DFT results

Experiment gives Pd2In (Pnma) a formation enthalpy of -181.2 kJ/mol (powder, 320 K, liquid-tin solution calorimetry). Pd2In (#62) was studied in DFT (r2SCAN), where its formation energy per atom equals -0.57 eV atom⁻¹.
Eu2Ni2SiC (#71) was studied in DFT (r2SCAN), where its formation energy per atom equals -0.42 eV atom⁻¹.
Sr4SnN4 (P-1) was studied in r²SCAN+U, where its formation energy per atom equals -0.69 eV atom⁻¹.
Within r²SCAN+rVV10, KHfTe2 (#164) (spin-restricted) is found to have a formation energy per atom of -1.05 eV atom⁻¹.
ScMnGe (P-62m) was studied in DFT (r2SCAN), where its formation energy per atom equals -0.68 eV atom⁻¹.
Within DFT (r2SCAN), LiZn2F5 (#63) is found to have a formation energy per atom of -2.70 eV atom⁻¹.
Ho(SH)S (P21/m) was studied in DFT (r2SCAN), where its formation energy per atom equals -1.56 eV atom⁻¹.
Within DFT (r2SCAN), MgZn4S5 (I-4) is found to have a formation energy per atom of -1.11 eV atom⁻¹.
Within DFT (r2SCAN), HfRh2 (#62) is found to have a formation energy per atom of -0.87 eV atom⁻¹.
Within DFT (r2SCAN), HfCuGeAs (#129) is found to have a formation energy per atom of -0.56 eV atom⁻¹.
Within hybrid DFT (HSE06), MgCd2Te3 (#44) is found to have a formation energy per atom of -0.74 eV atom⁻¹.
quaternary Heusler VFeCoAl was studied in DFT (r2SCAN), where its formation energy per atom equals -0.34 eV atom⁻¹.
BaAu2SiSe4 (#23) was studied in hybrid DFT (HSE06), where its formation energy per atom equals -0.86 eV atom⁻¹.
trechmannite (AgAsS2) was studied in r²SCAN+rVV10, where its formation energy per atom equals -0.18 eV atom⁻¹.
Within r²SCAN+U, FeAlTiO5 (#36) is found to have a formation energy per atom of -2.79 eV atom⁻¹.
Within r²SCAN+rVV10, Nd5AlTe4 (#87) is found to have a formation energy per atom of -1.46 eV atom⁻¹.